Computed values

crystal	symmetry	case	method	remark	result	expt.
tetragonal Zr5CN4	I4/m	-	PBE	-	average volume per atom 12.3 A^3/atom	-
orthorhombic AlGa2In2N5	Imm2	-1% biaxial strain parallel to (001)	GFN1-xTB (tight binding)	-	strain energy 1.070 meV/atom; mean in-plane stress σ∥ (positive = tensile) -1.206 GPa	-
TaRhCo2	P4/mmm	-	SevenNet-0 (machine-learned potential)	without LO-TO splitting	ω_max(Γ) 224 cm⁻¹	-
monoclinic Si2CGe	Pm	ε_[001] = +0.8%, uniaxial	PBEsol	-	maximum distance from Si to its first-shell neighbors 2.382 Å	-
Pd2CoNiO4	P2/m	-	optB88-vdW	-	net spin moment 0.10 Bohr magnetons per atom	-
trigonal ZnMg2O3	P-3m1	ε_[0001] = +0.8%, uniaxial	PBEsol	-	effective mass of electrons 0.30 m_0	-
ZnZr2NiIn	Cmmm	on the lattice of LiZr2NiIn	PBE	-	theoretical bandgap energy 0.00 eV	-
L12 Ag3Mg	Pm-3m	-	PBEsol	-	average volume per atom 16.9 A^3/atom	volume 17.34 Å³/atom (diffraction)
shandite-type Sn2Ni3S2	R-3m	+3% biaxial strain parallel to (11-20)	PBEsol	-	D(E) averaged from about 0.2 eV below to about 0.2 eV above EF 0.546 states/eV per atom; strain energy 12.23 meV/atom; mean in-plane stress σ∥ (positive = tensile) 3.899 GPa	-
moissanite-6H (silicon carbide)	-	-	r2SCAN	doubtful: it includes the strain energy of another functional's geometry	E − E(R3m) -0.24 meV/atom	-
rhombohedral ordered MgS0.5Se0.5	R-3m	(11-20) biaxial strain, ε∥ = +2.4%, ε⊥ = 0	PBEsol	-	hole conductivity effective mass (directional harmonic mean) 0.386 m_0; strain energy 11.07 meV/atom; mean in-plane stress σ∥ (positive = tensile) 3.731 GPa	-
cubic indium monotelluride	Pm-3m	-	PBEsol	-	bulk modulus 46 GPa	bulk modulus 90.2 GPa (8-coordinate, high-pressure phase)
orthorhombic AlGa3B2N6	Amm2	-	rev-vdW-DF2	-	maximum distance from Al to its first-shell neighbors 1.791 Å	-
manganese(II) titanate-II	-	-0.75% biaxial strain parallel to (0001)	rigid-ion Morse (force field)	-	strain energy 1.408 meV/atom; mean in-plane stress σ∥ (positive = tensile) -2.776 GPa	-
ThPd4Al8	I4/mmm	-	PBEsol	-	average volume per atom 16.2 A^3/atom	-
A15 V3Ge	-	-3% biaxial strain parallel to (001)	LDA	-	theoretical bandgap energy 0.00 eV	unstrained V3Ge (Pm-3n): band gap 0 eV (a metal, no gap)
cubic BiNaCs2F6	Fm-3m	-	HSE06	-	theoretical minimum direct band gap 6.787 eV	-
cubic Laves phase V2Hf	-	+1% biaxial strain parallel to (001)	SevenNet-0 (machine-learned potential)	-	strain energy 0.841 meV/atom; mean in-plane stress σ∥ (positive = tensile) 0.830 GPa	-
germanium-III	-	ε_[110] = +2.4%, uniaxial	GFN1-xTB (tight binding)	-	theoretical minimum direct band gap 0.408 eV	-
dhcp aluminum	-	+3% biaxial strain parallel to (0001)	MEAM (force field)	without LO-TO splitting	ω_max(Γ) 317 cm⁻¹	-
cubic OsCa2H6	Fm-3m	(110) biaxial strain, ε∥ = +2%, ε⊥ = 0	HSE06	-	theoretical bandgap energy 3.97 eV	-
Cd3MgZn2O6	P31m	+1% uniaxial strain along [11-20], other dimensions held	MACE-MPA-0 (machine-learned potential)	-	lowest zone-centre optic mode frequency (negative when imaginary) 73.04 cm⁻¹	-
orthorhombic PdRb2Te2	Immm	-1.5% biaxial strain parallel to (001)	PET-OMat-S (machine-learned potential)	-	lowest zone-centre optic mode frequency (negative when imaginary) 45.39 cm⁻¹	-
fluorite-type platinum dialuminide	-	-	MACE-MPA-0 (machine-learned potential)	-	bulk modulus 117 GPa	-
tetragonal SnTiCa2O6	I4/m	-	LDA	-	effective mass of electrons 0.81 m_0	-
orthorhombic In4CoLa	Cmcm	-	PBE	-	average volume per atom 23.4 A^3/atom	-
monoclinic Al3Ga4As7	Cm	-	HSE06@PBE	-	theoretical minimum direct band gap 1.991 eV	-
trigonal AlScAs2	P3m1	under 4 GPa pressure	PBE	-	average volume per atom 24.7 A^3/atom	-
hexagonal diplatinum silicide	P-62m	-4.5% biaxial strain parallel to (0001)	rev-vdW-DF2	-	theoretical bandgap energy 0.00 eV	-
rhombohedral VTi2Zr2N5	R-3m	-1.6% biaxial strain parallel to (0001)	PBEsol	-	a-axis length 3.013 Å; c 37.93 Å; crystal density 6.669 g cm⁻³; mean nearest-neighbor separation 2.132 Å; smallest first-neighbour distance of vanadium 2.081 Å; maximum distance from V to its first-shell neighbors 2.081 Å	-
Fe6Co	C2/m	-	PBE	-	average volume per atom 11.5 A^3/atom	-
rhombohedral Co3PdGeSi3	R3	-	PBEsol	-	average volume per atom 11.7 A^3/atom	-